{"formula": "CdI2-type tin diselenide", "xc": "DFT-LDA", "atomic volume [Å³/atom]": 25, "experimental value": "volume 25.74 Å³/atom (diffraction)"}
{"formula": "manganese metagermanate ilmenite", "xc": "DFT (r2SCAN)", "atomic volume [Å³/atom]": 10, "experimental value": "MnGeO3 (Pbca): volume 12.07 Å³/atom (diffraction)"}
{"formula": "orthorhombic TaWCN", "sg": "Pmm2", "case": "on the lattice of TaNbCN", "xc": "DFT (r2SCAN)", "computed band-gap energy [eV]": 0.0}
{"formula": "CsSrF3", "sg": "Pm-3m", "xc": "GW (G0W0 from PBE)", "computed band-gap energy [eV]": 9.4}
{"formula": "cubic Li₃Cd intermetallic", "sg": "Fm3̄m", "xc": "DFT-LDA", "electronic density of states near the Fermi level (within about 0.2 eV) [states/eV per atom]": 0.430, "avg. Fermi velocity vF [10⁵ m/s]": 7.942}
{"formula": "MnBi", "sg": "P63/mmc", "case": "-2.25% biaxial strain in the (11-20) plane", "xc": "DFT-LDA", "electronic density of states near the Fermi level (within about 0.2 eV) [states/eV per atom]": 0.957, "avg. Fermi velocity vF [10⁵ m/s]": 2.920, "spin polarisation of the electronic states near the Fermi level [%]": -37.77, "highest spin magnetic moment among all atomic sites [μ_B]": 2.785, "total energy per atom referenced to zero strain [meV/atom]": 7.009, "avg. in-plane stress (+ = tension) [GPa]": -2.134, "experimental value": "MnBi (P63/mmc): ordered moment 3.9 μB (for Mn, at 5 K, by neutron diffraction, on a single crystal)"}
{"formula": "hexagonal zirconium aluminum carbide Zr₄Al₃C₆", "sg": "P6₃/mmc", "case": "-1.5% uniaxial strain along [0001]", "xc": "DFT (r2SCAN)", "computed band-gap energy [eV]": 0.0}
{"formula": "cubic S (sulfur)", "sg": "Pm3̄m", "case": "+1% uniaxial strain along [111]", "xc": "DFT (PBE)", "electronic density of states near the Fermi level (within about 0.2 eV) [states/eV per atom]": 0.471, "avg. Fermi velocity vF [10⁵ m/s]": 14.68}
{"formula": "beta-silicon tetrabromide", "xc": "r2SCAN+D3(BJ)", "smallest first-neighbour distance of silicon [Å]": 2.192, "first-shell Si bond distance (max.) [Å]": 2.196}
{"formula": "hexagonal tungsten molybdenum oxide WMoO₄", "sg": "P6̄m2", "case": "-3% biaxial strain in the (0001) plane", "xc": "HSE06@PBE", "computed band-gap energy [eV]": 2.0}
{"formula": "monoclinic cesium manganese oxide Cs₂Mn₃O₄", "sg": "C2/c", "xc": "PBE+U", "enthalpy of formation [eV atom⁻¹]": -1.8}
{"formula": "Na3Gd3ZnSb4", "sg": "Cmc21", "xc": "PBE+U", "a [Å]": 10.15, "b [Å]": 17.56, "length of lattice vector c [Å]": 7.056}